Benchmark for tetragonal CeC2 (I4/mmm)

Band gap
- calculated, r2SCAN: 0.00 eV
- calculated, MS1: 0.00 eV
- calculated, LDA: 0.00 eV
- calculated, PBEsol: 0.00 eV
- calculated, rev-vdW-DF2: 0.00 eV
- calculated, r2SCAN+D4: 0.00 eV
- calculated, r2SCAN+rVV10: 0.00 eV
- calculated, HSE06: 0.00 eV
- calculated, PBE: 0.00 eV
- expt.: 0 eV (CaC2 type, metallic, no gap)

Lattice constant c
- calculated, PBE0: 6.469 Å
- calculated, PBE+D3: 6.271 Å
- calculated, PBE: 6.314 Å
- calculated, rev-vdW-DF2: 6.306 Å
- calculated, B3LYP: 6.512 Å
- calculated, PBEsol: 6.252 Å
- calculated, r2SCAN: 6.394 Å
- calculated, BEEF-vdW: 6.434 Å
- calculated, r2SCAN+rVV10: 6.368 Å
- calculated, r2SCAN0: 6.466 Å
- calculated, HSE06: 6.465 Å
- calculated, HSEsol: 6.432 Å
- calculated, AM05: 6.254 Å
- calculated, LDA: 6.219 Å
- expt.: 6.488 Å (diffraction)
- expt.: 6.473 Å (tetragonal)
- expt.: 6.49 Å (C11)
- expt.: 6.46 Å (CaC2 type)

Volume
- calculated, MACE-MPA-0 (machine-learned potential): 14.91 Å³/atom
- calculated, HSEsol: 15.74 Å³/atom
- calculated, revPBE+D3: 14.44 Å³/atom
- calculated, vdW-DF3-opt2: 14.68 Å³/atom
- calculated, LDA: 14.03 Å³/atom
- calculated, PBE0: 16.18 Å³/atom
- calculated, r2SCAN: 15.49 Å³/atom
- calculated, HSE06: 16.19 Å³/atom
- calculated, SCAN: 15.18 Å³/atom
- calculated, r2SCAN+rVV10: 15.23 Å³/atom
- calculated, PBEsol: 14.31 Å³/atom
- calculated, r2SCAN-L: 15.7 Å³/atom
- calculated, PBE: 14.97 Å³/atom
- calculated, optB86b-vdW: 14.72 Å³/atom
- expt.: 16.21 Å³/atom (diffraction)

Density
- calculated, PBE: 6.07 g/cm³
- calculated, r2SCAN: 5.87 g/cm³
- calculated, r2SCAN+rVV10: 5.97 g/cm³
- expt.: 5.6 g/cm³ (X-ray)
- expt.: 5.586 g/cm³ (CaC2 type)
- expt.: 5.47 g/cm³

Formation energy
- calculated, PBE0: -0.251 eV/atom
- calculated, LDA: -0.087 eV/atom
- calculated, PBE: -0.158 eV/atom
- calculated, RPBE: -0.164 eV/atom
- calculated, r2SCAN+D4: -0.31 eV/atom
- calculated, revPBE: -0.16 eV/atom
- calculated, LAK: -0.285 eV/atom
- calculated, optB88-vdW: -0.27 eV/atom
- calculated, HSE06: -0.245 eV/atom
- calculated, optB86b-vdW: -0.221 eV/atom
- calculated, PET-OMat (a learned potential that was trained on PBE), at its own relaxed structure and not DFT's: -0.178 eV/atom
- calculated, r2SCAN: -0.31 eV/atom
- calculated, r2SCAN+rVV10: -0.306 eV/atom
- calculated, PBEsol: -0.12 eV/atom
- expt.: -97.069 kJ/mol, or -0.33535 eV/atom (formation enthalpy, 298 K)
- expt.: -97.1 kJ/mol, or -0.335 eV/atom (formation enthalpy, tetragonal, 298 K)

Lattice constant a
- calculated, PBE0: 3.874 Å
- calculated, BLYP: 3.883 Å
- calculated, PBE: 3.771 Å
- calculated, r2SCAN+D3: 3.789 Å
- calculated, MS2: 3.792 Å
- calculated, PBEsol: 3.706 Å
- calculated, optB86b-vdW: 3.743 Å
- calculated, HSE06: 3.876 Å
- calculated, r2SCAN-L: 3.836 Å
- calculated, LDA: 3.679 Å
- calculated, r2SCAN: 3.812 Å
- calculated, vdW-DF-cx: 3.721 Å
- calculated, LAK: 3.922 Å
- calculated, AM05: 3.708 Å
- expt.: 3.89 Å (C11)
- expt.: 3.88 Å (C11)